SnP2S6 (R3): theory against experiment

### Lattice constant a
| source | value | notes |
|---|---|---|
| PBE0 | 6.066 Å | calculated |
| vdW-DF2 | 6.254 Å | calculated |
| BEEF-vdW | 6.154 Å | calculated |
| r2SCAN+D3 | 6.011 Å | calculated |
| HSE06 | 6.07 Å | calculated |
| HSE06+D3 | 5.934 Å | calculated |
| r2SCAN | 6.068 Å | calculated |
| PBE | 6.142 Å | calculated |
| vdW-DF3-opt2 | 6.016 Å | calculated |
| optB86b-vdW | 6.029 Å | calculated |
| PBEsol | 6.003 Å | calculated |
| rVV10 | 6.09 Å | calculated |
| LDA | 5.92 Å | calculated |
| r2SCAN0 | 6.029 Å | calculated |
| measured | 5.999 Å | layered rhombohedral R3, hexagonal setting |

### Lattice constant c
| source | value | notes |
|---|---|---|
| HSE06+D3 | 19.02 Å | calculated |
| SCAN | 20.05 Å | calculated |
| LDA | 18.81 Å | calculated |
| r2SCAN | 20.3 Å | calculated |
| PBE | 22.48 Å | calculated |
| r2SCAN+D4 | 19.61 Å | calculated |
| r2SCANh | 20.31 Å | calculated |
| HSE06 | 22.07 Å | calculated |
| MS2 | 20.89 Å | calculated |
| r2SCAN+D3 | 19.47 Å | calculated |
| PBEsol | 19.84 Å | calculated |
| LAK | 20.04 Å | calculated |
| PBE0 | 22.09 Å | calculated |
| revPBE+D3 | 18.59 Å | calculated |
| measured | 19.424 Å | layered rhombohedral R3, hexagonal setting |

### Band gap
| source | value | notes |
|---|---|---|
| HSE06, corrected for spin-orbit coupling | 2.27 eV | calculated |
| vdW-DF3-opt2 | 1.06 eV | calculated |
| PBE0 | 2.98 eV | calculated |
| LDA | 1.02 eV | calculated |
| optB88-vdW | 1.01 eV | calculated |
| DD-RSH-CAM with spin-orbit coupling, on the r2SCAN+rVV10 structure | 2.58 eV | calculated |
| HISS, on the r2SCAN+rVV10 structure | 2.58 eV | calculated |
| PBE | 1.21 eV | calculated |
| r2SCAN with spin-orbit coupling, on the r2SCAN+rVV10 structure | 1.58 eV | calculated |
| r2SCAN | 1.57 eV | calculated |
| PBE0, on the r2SCAN+rVV10 structure | 2.85 eV | calculated |
| GW (G0W0 from r2SCAN) | 2.43 eV | calculated |
| HSE06 | 2.16 eV | calculated |
| PBEsol with ACBN0's U's, on the r2SCAN+rVV10 structure | 1.69 eV | calculated |
| measured | 2.3 eV | layered rhombohedral R3, single crystal, UV-Vis-NIR transmission |

### Electronic dielectric constant
| source | value | notes |
|---|---|---|
| HSE06 | 5.84 | calculated |
| r2SCAN | 6.22 | calculated |
| r2SCAN+rVV10 shifted to the HSE06 gap | 6.52 | calculated |
| r2SCAN and r2SCAN+rVV10 | 6.22 | calculated |
| r2SCAN+rVV10 and r2SCAN | 6.22 | calculated |
| HSE06, on the structure from r2SCAN+rVV10 | 5.81 | calculated |
| measured | 4.551 | single crystal, along c, constant term A |